Simulation summary

Crystal, Symmetry, System, Theory, Remark, Highest-frequency Γ mode without LO–TO splitting [1/cm], expt.
Ru4Zn3Sn, "I4/mmm, tetragonal", -, DFT (LDA), without LO-TO splitting, 250, -
ZrSiS, P4/nmm, "-3% biaxial strain in the (110) plane, other dimensions held", DFT-PBEsol, without LO-TO splitting, 439, "unstrained ZrSiS (tetragonal PbFCl-type, P4/nmm): highest zone-centre phonon = 347 cm⁻¹ (single crystal, 300 K, Raman spectroscopy)"